Computed values

compound	space group	system	theory	remark	result	experiment
BaAg2Br8	I422	-	DFT (LDA)	doubtful: it includes the strain energy of another functional's geometry	heat of formation -1.0 eV per atom	-
NaK2I3	P-3m1	-	optB88-vdW	-	V/N 40 Å3/atom	-
C40 chromium disilicide	-	-3% biaxial strain in the (0001) plane	DFT (r2SCAN)	-	total energy per atom referenced to zero strain 33.75 meV per atom; avg. in-plane stress (+ = tension) -16.63 GPa	-
Hf2ZnN	P63/mmc	at 6 GPa	rev-vdW-DF2	-	V/N 15 Å3/atom	-
Ti2AlN MAX phase	-	+1% biaxial strain in the (0001) plane	DFT (LDA)	-	near-Fermi-level density of states (DOS, window half-width ≈ 0.2 eV) 0.476 states/eV per atom; total energy per atom referenced to zero strain 2.698 meV per atom; avg. in-plane stress (+ = tension) 3.468 GPa	-
YCuSnS3	P21/m	-	hybrid DFT (HSE06)	-	calculated E_g (direct) 2.325 eV; directionally averaged hole effective mass (harmonic mean) 0.640 m_0	-
In2GaAlP3Sb	Cm	-	HISS	-	calculated bandgap 1.2 eV	-
CdSn	Pm-3m	-	HSE03	doubtful	Fermi-surface average of v_F 13.58 10⁵ m/s	-
α-silver aluminium oxide	-	-	DFT (r2SCAN)	-	calculated E_g (direct) 3.355 eV	-
h-BN	P63/mmc	-0.5% uniaxial strain along [11-20]	GFN1-xTB (tight binding)	-	total energy per atom referenced to zero strain 0.559 meV per atom; tension-positive uniaxial stress -3.861 GPa	-
Mg3Zr	P4/mmm	-	SCAN+rVV10	-	calculated bandgap 0.0 eV	-
trisodium arsenide	Pm-3m	-	hybrid DFT (HSE06)	-	V/N 44 Å3/atom	Na3As (P63/mmc): volume 25.17 Å³/atom (diffraction)
VPd2Ni	P4/mmm	on the lattice of VPd2Au	r2SCAN+rVV10	-	near-Fermi-level density of states (DOS, window half-width ≈ 0.2 eV) 1.046 states/eV per atom; Fermi-surface average of v_F 2.784 10⁵ m/s; DOS spin polarization near E_F -24.57 %; maximum local spin moment 1.761 Bohr magnetons	-
Ag2ZnPbS4	I-4	-	hybrid DFT (HSE06)	-	V/N 24 Å3/atom	-
Zr4C2SSe	P-6m2	-	DFT (r2SCAN)	-	theoretical density 6.486 g cm⁻³; nearest-neighbor distance averaged over all atoms 2.436 Å; cell parameter a 3.453 Å; c lattice constant 12.39 Å; ⟨d_NN⟩ (Zr site, 3-fold coordination) 2.334 Å	-
K5RbOTe2	I4mm	-	DFT-PBEsol	-	one-third of the trace of the high-frequency dielectric tensor 4.330; direction-averaged n(0) 2.081	-
Sc2InAl2N5	R-3m	-	DFT-PBEsol	-	static k value 33	-
CaMg2As2	P-3m1	-	MACE-MPA-0 (machine-learned potential)	-	V/N 24 Å3/atom	volume 23.26 Å³/atom (diffraction)
B19 TiAu	-	+1.5% biaxial strain in the (001) plane	DFT-PBEsol	without LO-TO splitting	highest-frequency Γ mode without LO–TO splitting 227 cm^-1	-
BaMgBiF	P4/nmm	-1% biaxial strain in the (001) plane	PET-MAD-S 1.6 (machine-learned potential)	-	total energy per atom referenced to zero strain 1.066 meV per atom; avg. in-plane stress (+ = tension) -0.645 GPa	-
Hf2NbTe6	P-31m	-	vdW-DF-cx	-	near-Fermi-level density of states (DOS, window half-width ≈ 0.4 eV) 0.532 states/eV per atom; maximum zone-centre vibrational frequency of the computational cell 203.4 cm^-1; mixing energy relative to HfTe2 and NbTe2 in the P-3m1 structure 23.68 meV per atom	-
BeCN2	I-4m2	-	RPA@r2SCAN	-	heat of formation -0.5 eV per atom	-
BaPbWO6	P312	at 6 GPa	DFT-PBEsol	without LO-TO splitting	highest-frequency Γ mode without LO–TO splitting 774 cm^-1	-
InAl2P2Sb	Cm	+1.2% uniaxial strain along [100]	PET-OMat-S (machine-learned potential)	-	V/N 26 Å3/atom	-